Calculated properties

We ran PET-OMat-S (machine-learned potential) on orthorhombic Co4Ni (Immm, #71) (biaxial ε_∥ = -1.2%, (100) plane) and found that its strain energy per atom is 3.643 meV/atom and its direction-averaged in-plane stress σ_ip (positive for tension) is -4.500 GPa. We ran MACE-MPA-0 (machine-learned potential) on zincblende CdTe (F-43m, #216) (uniaxial strain ∥ [110]: +0.8%) (remark: without LO-TO splitting) and found that its ω_max(Γ) is 124 cm⁻¹. As measured, unstrained CdTe (F-43m) has a highest zone-centre phonon of 141 cm⁻¹ (Raman scattering). When ZrAl3-type Pd3In (uniaxial strain ∥ [001]: +2%) is calculated with r²SCAN, the lowest optical-branch frequency at the BZ center (negative for an imaginary mode) is 95.67 cm⁻¹. When tetragonal ordered LiIn0.5Ga0.5Se2 (I-4, #82) is calculated with DD-r²SCANH, the computed smallest direct gap is 3.424 eV.